W2Re2SeTe7 [P3m1] | r²SCAN (remark: doubtful: it includes the strain energy of another functional's geometry) | ΔEf: 0.00 eV atom⁻¹
GaAlO3 [Pm-3m] | r2SCAN+rVV10 | ΔEf: -1.76 eV atom⁻¹
hcp magnesium metal, 6 GPa | MEAM (force field) | V/N: 20.5 Å³ per atom; vs measured: Mg (P63/mmc) at ambient pressure: volume 23.79 Å³/atom (diffraction)
Co3AgCuIn [P-6m2, #187], 2.5 GPa | WC | magnetic moment: 0.69 μ_B/atom
Ti2ZrMoC4 [C2/m, #12], -1.5% isotropic strain within the (001) plane | GGA-PBE | V/N: 10.6 Å³ per atom
ordered In0.625Ga0.375Se [P3m1, #156], [0001], [1-100] shear strain component = +1.2% | LDA | energy difference ΔE with respect to the unstrained lattice: 0.114 meV per atom | stress in shear: 0.115 GPa
rutile GeO2 [P42/mnm], +1.12% shear strain between [110] and [001] | PET-OMat-S (machine-learned potential) (remark: without LO-TO splitting) | highest optical phonon frequency at Γ: 781 cm⁻¹; vs measured: unstrained GeO2 (rutile-type, P42/mnm): highest zone-centre phonon 873 cm⁻¹ (300 K, micro-Raman spectroscopy)
HfSnS3Se, two-dimensional structure | r²SCAN (remark: doubtful) | E_vac − E_VBM: 6.47 eV
In2GeHfO7 [Cm, #8] | PBE0@PBE | calculated electronic band gap: 4.73 eV
wurtzite gallium(III) arsenide [P63mc, #186] | GFN1-xTB (tight binding) | GH: 29.59 GPa | aggregate Young's modulus Y (VRH): 75.32 GPa | relative energy vs. the sphalerite-type polymorph: 4.92 meV per atom; vs measured: GaAs (F-43m): shear modulus 46.6 GPa, Young's modulus 117 GPa
hcp nickel, -1.6% [1-100] uniaxial strain | MACE-MPA-0 (machine-learned potential) | lowest optical-branch frequency at the BZ center (negative for an imaginary mode): 131.6 cm⁻¹
GeCrTe3, two-dimensional structure, ε_biax = +2% in plane | r²SCAN | CBM depth below vacuum: 4.56 eV
WMoSe2Te2 [P3m1, #156] | HSE06@PBE | calculated minimum direct band gap: 1.768 eV
NiAs-type MoN [P63/mmc] | LDA | DOS within ~0.2 eV of EF: 0.465 states/eV per atom | avg. Fermi velocity vF: 7.098 10⁵ m/s
Mg2CdZnSe4 [C2/m, #12] | SevenNet-l3i5 (machine-learned potential) (remark: without LO-TO splitting) | highest optical phonon frequency at Γ: 226 cm⁻¹
Sr2CuTl2O6 [Cmce, #64] | MACE-MPA-0 (machine-learned potential) | V/N: 15.1 Å³ per atom
BiVSe4 [P-6m2, #187] | r2SCAN+rVV10 (remark: doubtful: it includes the strain energy of another functional's geometry) | ΔEf: -0.30 eV atom⁻¹
cubic lanthanum aluminum oxide, +1% isotropic strain within the (001) plane | GGA-PBEsol | ρ_calc: 6.558 g/cm³ | average distance from each atom to its closest neighbor: 2.043 angstrom | min. Al–1NN distance: 1.871 angstrom | d_max from Al to its first coordination shell: 1.902 angstrom | strain along the (001) plane normal: -0.694 %; vs measured: unstrained LaAlO3 (rhombohedral perovskite, R-3c): density 6.51 g/cm³
Te [Pmma] | GGA-PBE | V/N: 32.6 Å³ per atom; vs measured: Te (P3121): volume 33.99 Å³/atom (diffraction)
LiO4I, sheet | LDA | CBM depth below vacuum: 6.52 eV
Li3In [Fm-3m, #225], -3% [110] uniaxial strain | SevenNet-0 (machine-learned potential) | energy difference ΔE with respect to the unstrained lattice: -1.055 meV per atom | uniaxial normal stress (compression negative): 0.580 GPa
La2WMoN6 [Pmm2, #25] | GGA-PBE | d_max from N to its first coordination shell: 2.014 angstrom
Li7TaO6 [R3, #146] | LDA | V/N: 8.8 Å³ per atom
Zn4S3O [Cm, #8], -1.2% isotropic strain within the (010) plane | PET-OMAD-S (machine-learned potential) | energy difference ΔE with respect to the unstrained lattice: 2.291 meV per atom | mean in-plane stress σ∥ (positive = tensile): -1.750 GPa
Ga2AlSbAs2 [Cm, #8] | GGA-PBEsol | ΔEf: -0.26 eV atom⁻¹
Pt6GeSi2 [P-6] | PET-OMAD-S (machine-learned potential) | V/N: 14.6 Å³ per atom
GePbC2 [P-6m2, #187] | rVV10 | ΔEf: 1.59 eV atom⁻¹
TiPdAl2 [Fm-3m, #225], 4.5 GPa | r²SCAN (remark: doubtful) | magnetic moment: 0.52 μ_B/atom
CaY2CrO6 [R-3, #148] | MACE-MPA-0 (machine-learned potential) (remark: without LO-TO splitting) | highest optical phonon frequency at Γ: 614 cm⁻¹
GeScSbSe4 [R3m, #160] | PBE+D3(BJ) | V/N: 23.6 Å³ per atom
WMo3Se2Te6 [P3m1], +2.4% biaxial strain in the (0001) plane | r2SCAN+rVV10 | cell parameter a: 3.564 angstrom | lattice parameter c: 27.51 angstrom | ρ_calc: 7.655 g/cm³ | average distance from each atom to its closest neighbor: 2.680 angstrom | min. Te–1NN distance: 2.725 angstrom | d_max from Te to its first coordination shell: 2.733 angstrom
Co3Pd3In2Bi2 [Pmm2] | revPBE | DOS within ~0.2 eV of EF: 0.746 states/eV per atom | spin polarization around the Fermi energy: -27.84 % | maximum local spin moment: 1.385 μB